Q: What does HSE give for ScSbNi2O6 (space group R3) (biaxial ε∥ = -1%, (11-20) plane) (remark: not the ground state)?
A: The a-axis length is 5.139 Å, the lattice constant c is 13.89 Å, the volumetric mass density is 5.904 g cm⁻³, the average nearest-neighbour interatomic distance is 1.995 Å, the min. Ni–1NN distance is 2.025 Å and the maximum first-shell Ni–neighbour separation r_max is 2.146 Å.
Measurements on unstrained ScSbNi2O6 (R3) find a = 5.164, c = 14.001 Å (100 K, neutron powder diffraction).

Task: estimate the r²SCAN+D3(BJ) result for ordered Hf0.5Ti0.5SnC2 (space group P3m1).
Answer: ε(0) 16.9

Task: estimate the GFN1-xTB (tight binding) result for rhombohedral Bi2Te3 (uniaxially strained by -1.2% along [1-100]) (remark: without LO-TO splitting).
Answer: highest Γ-point phonon frequency 177 cm-1
Experiment gives unstrained Bi2Te3 (rhombohedral, R-3m) a highest zone-centre phonon of 133 cm⁻¹ (300 K, Raman).

Q: What does AM05 give for FeIn (space group P4/mmm)?
A: The V/N is 15.6 Å3/atom.

Task: estimate the GGA-PBEsol result for NbMoRuC (space group P-6m2).
Answer: average DOS within approximately ±0.2 eV of the Fermi level 0.590 states/eV per atom, isotropic shear modulus μ (Hill approximation) 118.6 GPa, modulus of elasticity (Hill average) 311.3 GPa, elastic stiffness constant C11 465.9 GPa, elastic stiffness constant C12 162.4 GPa and elastic stiffness constant C13 185.9 GPa

Q: What does PET-MAD-S 1.6 (machine-learned potential) give for BeZnS2 (space group Pmn21)?
A: The isotropic shear modulus μ (Hill approximation) is 48.24 GPa, the modulus of elasticity (Hill average) is 121.1 GPa, the ΔE (vs. I-42d phase) is 15.13 meV atom⁻¹, the Hill-averaged Poisson ratio is 0.255, the polycrystalline P-wave velocity is 6.558 km/s and the vt (polycrystal) is 3.761 km/s.

Q: What does rVV10 give for Y2LuF3Br6 (space group C2/m)?
A: The bulk modulus K is 27 GPa.

Task: estimate the GGA-PBEsol result for TiAuAl2 (space group P4/mmm).
Answer: elastic stiffness constant C13 94.01 GPa, elastic stiffness constant C33 205.9 GPa, elastic stiffness constant C44 81.01 GPa, directionally averaged bare plasma frequency 4.693 eV, Drude plasma frequency for light polarized in the basal plane 4.505 eV and intraband plasma frequency ωp (E ∥ c) 5.050 eV